Computed values

* Ag2BeSiTe4 (space group I-4): DFT-PBEsol bulk modulus 54 GPa
* Al3AgFe2 (space group P4/mmm): MACE-MPA-0 (machine-learned potential) formation energy -0.26 eV/atom
* vacancy-ordered double perovskite potassium hexachlorotitanate, neutral copper at an interstitial site, 36-atom cell: DFT-HSE06 (remark: doubtful: the result may have an error that comes from the set-up or the analysis) largest spin moment on one atom 0.302 μB
* KAuCdS2 (space group P2/c), (010) surface, 16.0 Å film: HISS (remark: doubtful: it includes the strain energy of another functional's geometry) surface energy 0.48 J/m2
* Cu2HgSnS2Se2 (space group Fmm2), Cl substituting for Se, 25% Cl: PBEsol+D3(BJ) (remark: doubtful: the moment doesn't fit the electron count, so bands are partly filled on this k-mesh) net spin moment of the cell 0.847 μB, largest spin moment on one atom 0.162 μB
* InZnPt, (110) thin film, about 11 Å thick, with Al for the outermost In: DFT-HSE06 density of states within about 0.2 eV of the Fermi level 0.386 states/eV per atom
* IrSF (space group P3m1), isolated sheet, 1 layer: MS2 (remark: doubtful: it includes the strain energy of another functional's geometry) formation energy -0.65 eV/atom
* ScPd2Zn3 (space group P6/mmm), Au substituting for Zn, 1 in 18: DFT-r2SCAN lattice constant a 5.082 Å, lattice constant c 4.325 Å, mean distance from the doped site to its 8 nearest neighbours 2.653 Å, change in volume per atom 0.909 %
* Ga9In2Mg (space group P4/mmm), indium-site lead, 1 in 8: DFT-PBEsol lattice constant a 4.081 Å, lattice constant c 13.94 Å, mean distance from the doped site to its 12 nearest neighbours 3.154 Å, change in volume per atom 1.190 %
* CoSb2-type iridium pernitride: TPSS computed smallest direct gap 0.960 eV
* OsZrAs (space group P-62m), (10-10) facet, 5.7 Å film: rev-vdW-DF2 work function 4.03 eV
* ordered Hf0.8Ti0.2N (space group I4/m): DFT-r2SCAN lattice constant a 7.084 Å, lattice constant c 4.483 Å, density 12.28 g/cm³, mean distance to the nearest neighbour 2.221 Å, shortest distance between two atoms 2.216 Å
* Zr5Te4 (space group I4/m), zirconium-site ruthenium (12-fold site), 1 in 15: DFT-r2SCAN lattice constant a 10.86 Å, lattice constant c 3.847 Å, mean distance from the doped site to its 12 nearest neighbours 3.102 Å, change in volume per atom -0.916 %
* CrB-type niobium monoboride: MS-B86bl density of states within about 0.4 eV of the Fermi level 0.237 states/eV per atom
* GaZn2LiSe4 (space group I-42m), gallium-site tin, 1 in 4: DFT-PBEsol computed widest gap near the Fermi level 0.993 eV, computed gap between filled and empty levels 0.000 eV
* ordered Ga0.2Al0.8P0.8As0.2 (space group I-4), neutral gallium antisite on the phosphorus site, 40-atom cell: DFT (LDA) (remark: doubtful: the moment doesn't fit the electron count, so bands are partly filled on this k-mesh) net spin moment of the cell 1.761 μB, largest spin moment on one atom 0.214 μB
* GaHf5 (space group Cmmm), (010) facet, 6.5 Å film: DFT-PBEsol work function 4.13 eV
* ordered BeSn0.5Si0.5P2 (space group I-4): DFT-PBEsol (remark: without LO-TO splitting) highest zone-center phonon 620 cm-1
* SnPdS4 (space group C2/m), sulfur-site phosphorus (next to 1 Pd and 2 Sn), 1 in 36: r²SCAN+D3(BJ) lattice constant a 11.12 Å, lattice constant b 3.618 Å, lattice constant c 6.193 Å, mean distance from the doped site to its 3 nearest neighbours 2.500 Å, change in volume per atom -0.484 %
* MgZr2 (space group C2/m), (10-11) surface, 10.9 Å film: DFT-HSE06 computed band gap 0.00 eV
* Al12Mo2NbTi (space group I4/mmm), neutral molybdenum vacancy, 32-atom cell: DFT-r2SCAN mean outward shift of the defect site's first shell of neighbours -0.029 Å, largest shift of a host atom 0.103 Å
* CaAlSiN3 (CASN) (space group P21), (100) facet, 9.8 Å film: DFT-PBEsol ionization potential 3.86 eV
* Sr2TeH2 (space group I4/mmm), (100) surface, 8.2 Å film: N12-SX ionization potential 2.65 eV
* AlCu2Ni (space group Cm), neutral copper vacancy (next to 3 Al and 9 Cu), 36-atom cell: DFT-r2SCAN density of states within about 0.4 eV of the Fermi level 0.504 states/eV per atom
* Sn4Ag2Ni3Pd3 (space group P2/m), neutral tin vacancy (site 2 of 2), 24-atom cell: r²SCAN+rVV10 density of states within about 0.4 eV of the Fermi level 0.485 states/eV per atom
* ordered Sn0.5Ge0.2Si0.3 (space group Imm2): DFT (LDA) density of states within about 0.4 eV of the Fermi level 0.118 states/eV per atom
* Y2CS (space group P63/mmc), (11-20) facet, 5.5 Å film: DFT-PBEsol computed band gap 0.19 eV
* AgNCO (space group P21/m): PBE0 computed widest gap near the Fermi level 5.221 eV, computed gap between filled and empty levels 5.221 eV
* Al2Ga2InBAs6 (space group Cm): DFT-PBEsol formation energy -0.17 eV/atom
* La2NiPtO6 (space group P21/c): DFT-r2SCAN lattice constant a 5.564 Å, lattice constant b 5.660 Å, lattice constant c 9.647 Å [experimental value: a = 5.574, b = 5.63 Å (X-ray powder Rietveld, on the paper's own axes)]
* M-type lutetium tantalate (space group C2/c), lutetium-site palladium, 1 in 4: MACE-MPA-0 (machine-learned potential) substitution energy 10.37 eV
* Ga2Ag2Mg2Se5I (space group Cc), far pair: DFT-HSE06 computed widest gap near the Fermi level 1.119 eV, computed gap between filled and empty levels 0.000 eV